HSE06 predicts that the S_O defect (site 1 of 4) in magnesium metasilicate (space group Imm2) (1 of 18 replaced) has a calculated maximum gap around the Fermi energy of 4.801 eV and a calculated gap between the highest occupied and lowest unoccupied levels of 4.801 eV. In experiments on undoped MgSiO3 (enstatite, Pbca), the band gap is 8.8 eV (300 K, normal-incidence specular reflectance).
HSE06 gives the Pt_Ag defect in wurtz-stannite AgCd2GaS4 (1 of 4 replaced) a calculated maximum gap around the Fermi energy of 1.349 eV, a calculated gap between the highest occupied and lowest unoccupied levels of 1.349 eV, a total spin magnetic moment of the cell of 1 μB and a max. atomic spin moment m_s of 0.551 μB. When undoped AgCd2GaS4 (Pmn21) is measured, the band gap is 2.28 eV (single crystal, 297 K, optical absorption edge).
HSE12s gives the Cr_V defect in scheelite-type scandium vanadate (space group I41/a) (1 of 4 replaced) (remark: doubtful) a calculated maximum gap around the Fermi energy of 3.046 eV. As measured, undoped ScVO4 (I41/amd) has an optical gap of 3.49 eV (77 K, lowest band of the luminescence excitation spectrum).
r2SCAN predicts that Al6AsSb5 (space group Cm) has a calculated maximum gap around the Fermi energy of 1.258 eV and a calculated gap between the highest occupied and lowest unoccupied levels of 1.258 eV.